Calculated properties

Task: estimate the MACE-MPA-0 (machine-learned potential) result for ordered Sc₀.₈In₀.₂N in R3̄m.
Answer: Hill-averaged shear modulus GH 127.4 GPa, VRH Young's modulus 310.3 GPa, elastic modulus C11 391.4 GPa, elastic modulus C12 104.0 GPa, elastic modulus C13 82.12 GPa and elastic modulus C33 337.3 GPa

Task: estimate the revPBE result for ordered Mg₀.₂Zn₀.₈O in R3m.
Answer: Hill-averaged shear modulus GH 38.15 GPa, VRH Young's modulus 103.4 GPa, elastic modulus C11 192.2 GPa and elastic modulus C12 94.37 GPa

Task: estimate the PET-MAD-S 1.6+D3(BJ) (machine-learned potential) result for Al₂B₃As₃P₂ in Cm.
Answer: Hill-averaged shear modulus GH 75.86 GPa, VRH Young's modulus 183.1 GPa, maximum phonon frequency at Γ (simulation cell) 700.5 1/cm, formation energy referenced to the Cm phases of Al₂B₃P₅ and Al₂B₃As₅ 28.31 meV per atom, ν (Hill average) 0.207 and Vickers hardness (empirical model) 11.45 GPa

Task: estimate the SevenNet-0 (machine-learned potential) result for ordered Hf₀.₅Ti₀.₅Si₂ in P2/c.
Answer: Hill-averaged shear modulus GH 53.02 GPa, VRH Young's modulus 140.9 GPa, ν (Hill average) 0.329, polycrystalline longitudinal sound velocity 5.787 km s⁻¹, polycrystalline transverse sound velocity 2.924 km s⁻¹ and ΘD (elastic) 394.7 K

Task: estimate the MACE-MPA-0 (machine-learned potential) result for NbHf₂VO₈ in C222.
Answer: Hill-averaged shear modulus GH 38.48 GPa, VRH Young's modulus 106.2 GPa, maximum phonon frequency at Γ (simulation cell) 724.8 1/cm, ν (Hill average) 0.380, polycrystalline longitudinal sound velocity 5.583 km s⁻¹ and polycrystalline transverse sound velocity 2.457 km s⁻¹

Q: What does SevenNet-l3i5 (machine-learned potential) give for LuLaPt₂Bi₂ in R3m?
A: The Hill-averaged shear modulus GH is 25.50 GPa, the VRH Young's modulus is 69.17 GPa, the elastic modulus C11 is 117.7 GPa, the elastic modulus C12 is 64.17 GPa, the elastic modulus C13 is 63.88 GPa and the elastic modulus C33 is 104.4 GPa.

Q: What does EAM (force field) give for CoPt₂Ni in Pmmm?
A: The Hill-averaged shear modulus GH is 60.91 GPa, the VRH Young's modulus is 167.5 GPa, the ν (Hill average) is 0.375, the polycrystalline longitudinal sound velocity is 4.294 km s⁻¹, the polycrystalline transverse sound velocity is 1.919 km s⁻¹ and the ΘD (elastic) is 275.9 K.

Q: What does MACE-MPA-0 (machine-learned potential) give for Mo₂CrWB₁₆ in P1̄?
A: The Hill-averaged shear modulus GH is 214.6 GPa, the VRH Young's modulus is 513.3 GPa, the maximum phonon frequency at Γ (simulation cell) is 855.7 1/cm and the formation energy referenced to the C2/m phases of MoCrB₈ and MoWB₈ is 2.735 meV per atom.

As measured, GaSb (F-43m) has a shear modulus of 35.4 GPa (zincblende, isotropic polycrystal average), a Young's modulus of 88 GPa (zincblende, isotropic polycrystal average), a C11 of 88.4 GPa (at 298 K, from ultrasonic wave velocities), a C12 of 40.23 GPa (single crystal, 300 K), a C44 of 43 GPa and a Poisson's ratio of 0.3 (sphalerite).
Q: What does LDA give for gallium(III) antimonide-I?
A: The Hill-averaged shear modulus GH is 31.58 GPa, the VRH Young's modulus is 79.22 GPa, the elastic modulus C11 is 83.79 GPa, the elastic modulus C12 is 38.69 GPa, the elastic modulus C44 is 39.58 GPa and the ν (Hill average) is 0.254.

Q: What does PBE give for Suzuki-type Na₆CdCl₈?
A: The Hill-averaged shear modulus GH is 11.77 GPa, the VRH Young's modulus is 29.62 GPa, the elastic modulus C11 is 38.48 GPa, the elastic modulus C12 is 11.38 GPa, the elastic modulus C44 is 10.71 GPa and the ν (Hill average) is 0.258.

Task: estimate the SevenNet-l3i5 (machine-learned potential) result for NaLiMn2S4 in Pmm2 (remark: not the ground state).
Answer: Hill-averaged shear modulus GH 19.00 GPa and VRH Young's modulus 49.68 GPa

Q: What does PET-OMat-S (machine-learned potential) give for Rb₄PCl in Pmn2₁?
A: The Hill-averaged shear modulus GH is 3.51 GPa and the VRH Young's modulus is 9.09 GPa.